| Formula | Space group | Case | experiment | Method | Computed minimum vertical band gap [eV] |
|---|---|---|---|---|---|
| SnZnO₂ | P4mm | - | - | PBE0@PBE | 3.143 |
| Sr2PbHfO6 | Fm-3m | - | - | HSE06 hybrid DFT | 4.208 |
| Ba3Ti2O7 | Fmm2 | -1% biaxial strain in the (001) plane | - | r²SCAN+rVV10 | 2.635 |
| tetragonal ZrO₂ | - | -1% [110] uniaxial strain | ZrO2 (tetragonal, P42/nmc): smallest direct gap 5.87 eV (film, nanostructure, 5 nm layers in Al2O3 nanolaminate, Al2O3 absorption subtracted, optical transmission and reflection) | HSE06@PBE | 6.167 |
| Ti₂Si₃C₅ | P3m1 | uniaxially strained by +1% along [0001], zero transverse strain | - | DFT-LDA | 1.116 |
| ordered HfGe₀.₅Si₀.₅O₄ | P4̄m2 | - | - | AM05 | 4.933 |
| In₃GaAl₂P₆ | P3m1 | +2.25% [112̄0]/[0001] shear strain | - | HSE06@PBE | 1.606 |
| cubic BaZrO₃ | - | (001) biaxial strain, ε = -2.25% | unstrained BaZrO3 (cubic perovskite, Pm-3m): smallest direct gap 4.89 eV (UV-visible transmittance) | GW (G₀W₀@PBEsol) | 4.907 |
| CdCl₂ | - | two-dimensional structure, uniaxial strain of +3% in the sheet plane, transverse to the shortest primitive vector | - | DFT (PBE) | 3.800 |
| Cs₂AgInCl₆ | Fm3̄m | keeping the Cs₂AgInBr₆ lattice | - | HSE06 hybrid DFT | 2.777 |
| B2 CsCl | - | - | band gap 8.3 eV (CsCl type, mostly low-temperature values) | HSE06@PBE | 6.646 |
| cubic SrTiO₃ | Pm3̄m | -1% [110] uniaxial strain | unstrained SrTiO3 (cubic perovskite, Pm-3m): smallest direct gap 3.75 eV | HSEsol | 3.593 |